DFT results

CaLaRhPd (space group C2) by GGA-PBEsol (remark: doubtful: it relaxed to a cell whose proportions differ from the given one's by over 8%) → cell volume per atom 22.6 Å^3/atom
VTi2C3 (space group P-3m1) by HSE → cell volume per atom 9.5 Å^3/atom
Al2SeSCl2 (space group P-1) by rVV10 → cell volume per atom 25.1 Å^3/atom
Hg4Mg2Se5S (space group Cm) by GGA-PBEsol → cell volume per atom 27.2 Å^3/atom
Cd2RuZr3 (space group P4/mmm) by r2SCAN-L → cell volume per atom 20.4 Å^3/atom
Bi2Ag3Rb2Fr (space group R-3m) by HSE → cell volume per atom 37.7 Å^3/atom
CdRb2Cs2P2 (space group R-3m) by SCAN → cell volume per atom 42.9 Å^3/atom
ordered MgS0.8Te0.2 (space group I-4m2) by r²SCAN → cell volume per atom 24.6 Å^3/atom
InCdSbSe (space group R3m) by r2SCAN+D3(BJ)-ATM → cell volume per atom 31.8 Å^3/atom
zincblende CuBr by HSE → cell volume per atom 23.7 Å^3/atom; vs observed: volume = 23.03 Å³/atom (diffraction)
ZnNi6W (space group P4/mmm), +2% biaxial strain in the (001) plane by PET-OMat-S (machine-learned potential) → cell volume per atom 11.8 Å^3/atom
Pt2W (space group I4/mmm) by rev-vdW-DF2 → cell volume per atom 15.6 Å^3/atom